First-principles data

DFT-r2SCAN run on Ge2SiN4 in P21/m finished: unit cell dimension a = 7.877 Å, b-axis lattice constant = 3.020 Å, lattice parameter c = 7.901 Å
DFT-r2SCAN run on InGaN2 in Cm finished: unit cell dimension a = 12.38 Å, b-axis lattice constant = 3.352 Å, lattice parameter c = 8.017 Å
DFT-PBE run on Ru in Cmcm, No. 63 finished: unit cell dimension a = 2.721 Å, b-axis lattice constant = 4.713 Å, lattice parameter c = 4.291 Å, mass per unit volume = 12.20 g/cm3, mean nearest-neighbour (NN) spacing = 2.658 Å, average distance from Ru to its 12 nearest neighbors = 2.690 Å [measured: Ru (P63/mmc): density = 12.45 g/cm³ (wrought metal)]
PBE+D3(BJ) run on BiSb3Se2Te4 in P1, No. 1, Br atom occupying a Se lattice site (site 2 of 2), 1 out of 6 finished: unit cell dimension a = 4.223 Å, b-axis lattice constant = 7.447 Å, lattice parameter c = 10.10 Å, average distance from the dopant site to its 3 nearest neighbors = 3.073 Å, volume change per atom = 1.454 %
DFT-PBEsol run on Ge4Si2Ta3 in C2, No. 5 finished: unit cell dimension a = 4.881 Å, b-axis lattice constant = 8.472 Å, lattice parameter c = 6.681 Å, mass per unit volume = 10.69 g/cm3, mean nearest-neighbour (NN) spacing = 2.614 Å, β angle of the conventional unit cell = 90.08 degrees
DFT-r2SCAN run on InGaAl2N4 in P-42m, Hg substituting for Al, 1 in 8 finished: unit cell dimension a = 4.627 Å, lattice parameter c = 4.559 Å, average distance from the dopant site to its 4 nearest neighbors = 2.258 Å, volume change per atom = 3.079 %
DFT-PBE run on GaIn3S2Se2 in Pm, No. 6, Ge atom occupying a Ga lattice site, 1 out of 4 finished: unit cell dimension a = 4.919 Å, b-axis lattice constant = 4.009 Å, lattice parameter c = 10.74 Å, average distance from the dopant site to its 4 nearest neighbors = 2.614 Å, volume change per atom = -1.698 %
DFT-PBE run on FeNi in P2/m, No. 10 finished: unit cell dimension a = 4.392 Å, b-axis lattice constant = 2.514 Å, lattice parameter c = 8.332 Å, mass per unit volume = 8.392 g/cm3, mean nearest-neighbour (NN) spacing = 2.493 Å, β angle of the conventional unit cell = 99.75 degrees [measured: FeNi (tetrataenite, P4/mmm): density = 8.275 g/cm³ (calculated from cell)]
DFT-PBEsol run on kesterite Cu2ZnSnSe4 in I-4, Mn substituting for Cu (site 1 of 2), under +2.4% of biaxial strain in the (001) plane, 1 in 8 finished: unit cell dimension a = 5.802 Å, lattice parameter c = 11.09 Å, average distance from the dopant site to its 4 nearest neighbors = 2.486 Å, volume change per atom = 1.127 %
DFT-PBEsol run on akimotoite (MgO3Si) finished: unit cell dimension a = 4.748 Å, lattice parameter c = 13.58 Å, mass per unit volume = 3.773 g/cm3, mean nearest-neighbour (NN) spacing = 1.818 Å, average distance from Si to its 6 nearest neighbors = 1.803 Å [measured: a = 4.722, c = 13.56 Å (ilmenite, hexagonal setting, powder X-ray diffraction), density = 3.81 g/cm³ (ilmenite type, from unit cell)]
r²SCAN+D3(BJ) run on 1T-S2V finished: unit cell dimension a = 3.176 Å, lattice parameter c = 5.782 Å, mass per unit volume = 3.784 g/cm3, mean nearest-neighbour (NN) spacing = 2.335 Å, average interlayer distance d = 5.782 Å [measured: a = 3.22 Å]
DFT-PBEsol run on Fe3Co2Al in P4/mmm finished: unit cell dimension a = 2.782 Å, lattice parameter c = 8.662 Å, mass per unit volume = 7.738 g/cm3, mean nearest-neighbour (NN) spacing = 2.426 Å, minimum nearest-neighbour distance = 2.411 Å